MgAl2GeSe2 (space group I-4m2) by r²SCAN+rVV10 -> energy of formation -0.74 eV/atom
ordered Hf0.5Ti0.5O2 (space group No. 2) by r2SCAN -> energy of formation -3.55 eV/atom; vs lab value: HfTiO4 (orthorhombic alpha-PbO2 type, disordered, Pbcn): formation enthalpy = -2034 kJ/mol (powder, 298 K, oxide-melt solution calorimetry with tabulated oxide enthalpies)
VCoO4 (space group No. 9) by r²SCAN+U with independent particles and r²SCAN+U's gap -> spread of the onset of absorption between polarisations 0.04 eV
MoLa2O6 (space group No. 121), (101) surface by r2SCAN -> surface energy 0.65 J/m2
wolframite-type VFeO4, start: r²SCAN by spin-polarised G0W0 from r²SCAN (with r²SCAN+U's spin-orbit coupling added) -> band gap by G0W0 from r2SCAN with spin-orbit coupling 2.14 eV, splitting of the conduction edge between the spins by G0W0 from r2SCAN with spin-orbit coupling 0.00 eV, margin from the conduction edge up to the lowest empty d level by G0W0 from r2SCAN with spin-orbit coupling 0.00 eV
ilmenite-type NbLiO3 by HSE06 -> computed band gap 5.50 eV; vs lab value: NbLiO3 (R3c): band gap = 4.0 eV (approximate)
VMgO2 (space group No. 166) by r²SCAN+U -> volume 9.7 Å³/atom
ordered Mg0.25Zn0.75Sb (space group No. 4) by r²SCAN+rVV10 -> net moment 0.00 μB/atom
AgAu3O6 (space group P1) by HSE06 -> computed least direct gap 2.15 eV
KPd2Te2 (space group I4/mmm) by PBEsol -> volume 25.0 Å³/atom
PtSe2 (space group No. 227) by r²SCAN, under hydrostatic pressure -> bulk modulus under hydrostatic pressure 49 GPa
BiInS2 (space group P-3m1) by HSE06 with spin-orbit coupling -> band gap by HSE06 with spin-orbit coupling 0.04 eV, inversion energy by HSE06 (negative if inverted) -0.29 eV, topological band gap by HSE06 0.04 eV
InGeSe (space group R-3m) by HSE06+D3 -> energy of formation -0.39 eV/atom
Al2WCN2 (space group R3m) by r2SCAN -> energy of formation -0.69 eV/atom
Re2ThSiC (space group No. 63) by r2SCAN -> density 13.20 g/cm³, cohesive energy 7.19 eV/atom, states at Fermi level 0.521 per eV per atom
BeNiO2 (space group Fdd2) by r²SCAN+U -> largest atomic moment 1.64 μB, magnetisation 0.67 T, lead of parallel spins over the best other order 4 meV per magnetic atom
W2TiScC4 (space group No. 164) by r2SCAN -> volume 10.6 Å³/atom
WSeS (space group No. 187), carriers: electrons by PBEsol, with HSE06's band energies -> acoustic phonons' share of the electrons' resistance, to the nearest 5% 40 %, electrons' density-of-states mass on HSE06's bands 1.46 mₑ
Li3Hf2Zr2Ni4In3Pb (space group Cm), temperature: 300, bands: hse06, carriers: electrons, doping: 19 by r²SCAN's bands fitted to HSE06's (with spin-orbit coupling) -> band gap of the bands used, in HSE06 with spin-orbit coupling 0.59 eV
Cu2InAlSeS3 (space group P1) by r²SCAN+rVV10 -> density 4.55 g/cm³, energy above competing phases 25 meV/atom, cohesive energy 4.07 eV/atom
Ga2Si3Se2 (space group No. 164), temperature: 300 by r²SCAN+rVV10 -> lattice thermal conductivity in r2SCAN with dispersion forces at 300 K in the best direction 35.2 W/(m K), mean lattice thermal conductivity with one isotope of each element at 300 K by the Boltzmann equation in r2SCAN 26.01 W/(m K), share of the heat-carrying phonons' scattering that is by four-phonon collisions at 300 K by the Boltzmann equation in r2SCAN 8.2 %, free path beyond which half of the heat is carried at 300 K by the Boltzmann equation in r2SCAN 156.5 nm, lattice thermal conductivity along a at 300 K by the Boltzmann equation in r2SCAN 35.19 W/(m K), lattice thermal conductivity along b at 300 K by the Boltzmann equation in r2SCAN 35.19 W/(m K)
BiTe2 (space group No. 164) by rev-vdW-DF2 -> net moment 0.00 μB/atom
NiCoFeMnB4 (space group No. 25), (112) surface by r2SCAN -> surface energy 2.27 J/m2
Sn4Cd3BaP8 (space group No. 81) by r2SCAN -> density-of-states mass of the electrons 0.09 mₑ, density-of-states mass of the holes 9.01 mₑ, electrons' least distance to the next band, among the states near their edge 0.88 eV, electron mass in the lightest direction 0.09 mₑ, electron mass in the heaviest direction 0.10 mₑ, distance from the electrons' edge to the other spin's 0.00 eV
AuRa (space group No. 62), (210) surface by r2SCAN -> surface energy 0.42 J/m2
V5Zr3Si (space group No. 12) by r2SCAN (remark: the magnetic order is undecided) -> largest atomic moment 1.18 μB, magnetisation 0.09 T, size of the spin polarisation at Fermi level 4 %
ordered Sr2Ge0.5Si0.5B2O7 (space group No. 1) by G0W0 from r²SCAN (with r²SCAN's spin-orbit coupling added) -> computed least direct gap by G0W0 with spin-orbit coupling 7.83 eV, computed excess of the least direct gap over the band gap by G0W0 with spin-orbit coupling 0.04 eV
MgLiB2H (space group No. 160) by PBEsol -> density 1.86 g/cm³, energy above competing phases 111 meV/atom, states at Fermi level 0.22 per eV per atom
SrBa2C6F5 (space group No. 156) by r2SCAN -> width of the clear window above the lowest plasmon 1.34 eV, width of the hyperbolic range of photon energy 1.07 eV, chroma C* 69, lightness L* 50, redness a* 48, yellowness b* 49
Heusler ScPd2Sn (space group Fm-3m) by r2SCAN -> resistivity at 300 K of a square wire 8 nm wide in r2SCAN 64.3 μΩ cm
half-Heusler SnCoTa, temperature: 900, bands: hse06, carriers: holes, doping: 19 by strained cells' stresses (r²SCAN) -> longitudinal modulus, as AMSET was given it 307 GPa
In3AsP2 (space group No. 44), wavelength: 670, thickness: 2000, diameter: 20, bias: 3, gap: HSE06, bands: semilocal, electron mobility: 15000 by a photodiode's simulation (drift-diffusion from r²SCAN and HSE06, with an input set by hand) (remark: with an input set by hand) -> photodiode bandwidth 53.68 GHz, quantum efficiency at 670 nm 100 %, bandwidth-efficiency product 53.68 GHz, saturation current density 6028.1 A/cm²